{"formula": "RhTe2", "sg": "Pnnm", "case": "(100) surface, 10.8 Å film", "xc": "PBEsol", "work function [eV]": 4.7}
{"formula": "vulcanite (copper(II) telluride)", "case": "isolated sheet, N = 3 layers", "xc": "r2SCAN+D4", "work function [eV]": 4.5}
{"formula": "B2 ScMg(110)", "case": "t_film = 12.6 Å", "xc": "PBEsol", "work function [eV]": 3.8}
{"formula": "Co9NbTa2(0001)", "sg": "P-3m1", "case": "t_film = 18.9 Å", "xc": "PBE", "work function [eV]": 4.9}
{"formula": "ε-dititanium nitride(001)", "case": "t_film = 4.5 Å", "xc": "LDA", "work function [eV]": 3.5}
{"formula": "VTiP2Te6", "sg": "C2", "case": "isolated sheet, 1-layer", "xc": "r2SCAN+rVV10", "remark": "doubtful", "work function [eV]": 4.6}
{"formula": "Zr2Ag", "case": "(001) film, about 12 Å thick, with Hf for the outermost Zr", "xc": "PBEsol", "work function [eV]": 3.9}
{"formula": "TaTiRu2", "case": "(110) film, about 9 Å thick", "xc": "HSE06", "remark": "doubtful: this k-mesh is coarse for a metal", "work function [eV]": 4.7}
{"formula": "Mo3WTa2(010)", "sg": "Amm2", "case": "t_film = 6.9 Å", "xc": "PBE", "work function [eV]": 4.7}
{"formula": "W3TiTe6S2", "case": "isolated sheet", "xc": "revPBE", "remark": "doubtful", "work function [eV]": 4.5}
{"formula": "SnTiS4", "sg": "C2/m", "case": "isolated sheet, N = 2 layers", "xc": "PBE+D3(BJ)", "remark": "doubtful", "work function [eV]": 6.3}
{"formula": "zirconium monochloride (ZrCl)", "case": "S_Cl in a sheet, x_S = 25%", "xc": "PBEsol", "remark": "doubtful", "work function [eV]": 5.4}
{"formula": "Co4SiGe(010)", "sg": "P2_1/m", "case": "t_film = 3.7 Å", "xc": "LDA", "work function [eV]": 4.6}
{"formula": "α-titanium(0001)", "case": "t_film = 4.6 Å", "xc": "PBE", "work function [eV]": 4.2, "observed": "work function = 4.6 eV ((0001) face)"}
{"formula": "tantalum(IV) sulfide (TaS2)", "sg": "R-3m", "case": "isolated sheet, N = 2 layers", "xc": "r2SCAN+rVV10", "work function [eV]": 5.2, "observed": "TaS2 (P63/mmc): work function = 5.6 eV"}
{"formula": "W2NbS6", "sg": "Cm", "case": "isolated sheet, N = 2 layers", "xc": "r2SCAN", "work function [eV]": 6.0}
{"formula": "hexagonal graphite (carbon)", "case": "isolated sheet, N = 3 layers", "xc": "LDA", "remark": "doubtful", "work function [eV]": 4.5, "observed": "C (graphene, P63/mmc): work function = 4.34 eV (monolayer, film)"}
{"formula": "ZnAg3", "case": "(111)-oriented slab, about 9 Å thick, with platinum in place of the outermost silver", "xc": "WC", "work function [eV]": 5.4}
{"formula": "tungsten disulphide (WS2)", "case": "Sb_S in a sheet, in-plane biaxial strain ε = -2%, substitution fraction 1/24", "xc": "PBE", "remark": "doubtful", "work function [eV]": 5.4}
{"formula": "Cr2BaAs2(101)", "sg": "I4/mmm", "case": "t_film = 3.8 Å", "xc": "PBEsol", "remark": "not the ground state", "work function [eV]": 3.9}
{"formula": "iron (Fe)", "sg": "Fm-3m", "case": "(111) surface plane, t_film = 11.8 Å", "xc": "LDA", "remark": "doubtful", "work function [eV]": 5.1, "observed": "Fe (bcc, Im-3m): work function = 4.81 eV (single crystal, (111) face, photoemission)"}
{"formula": "GaInSe2", "case": "V_Ga^{×} in a sheet, 32-atom simulation cell", "xc": "PBE", "work function [eV]": 5.7}
{"formula": "TaTiSi2(100)", "sg": "Immm", "case": "t_film = 5.4 Å", "xc": "WC", "work function [eV]": 4.2}
{"formula": "ZrSeTe", "sg": "P3m1", "case": "isolated sheet, N = 2 layers", "xc": "LDA", "remark": "doubtful", "work function [eV]": 5.1}